Simulation summary

| Formula | Space group | Theory | Volume [Å³/atom] | experiment |
|---|---|---|---|---|
| As2Cd2GeP2Sn | C2 | r2SCAN | 25 | - |
| AgFRaS | P4/nmm | HSE06 | 22 | - |
| Cl4CuLi3 | R3m | MACE-MPA-0 (machine-learned potential) | 21 | - |
| Pb3SSeTe | P21/m | PET-MAD-S 1.6 (machine-learned potential) | 35 | - |
| C3Nb2Ti2 | C2/m | r2SCAN | 12 | - |
| AlMg4Sn | P4/mmm | PBEsol | 25 | - |
| Ca2Sc3Se6 | C2/m | HSE06 | 24 | - |
| Co4FeNi6Pt | Immm | r2SCAN | 11 | - |
| L12 MgPt3 | - | r2SCAN | 15 | MgPt3 (P4/mmm): volume = 14.00 Å³/atom (diffraction) |
| DyGdO8V2 | I-4m2 | r2SCAN | 14 | - |
| Ti2MnCo6As6 | R-3 | PBEsol | 14 | - |
| Au2Ca7Pd2 | Imm2 | PBEsol | 27 | - |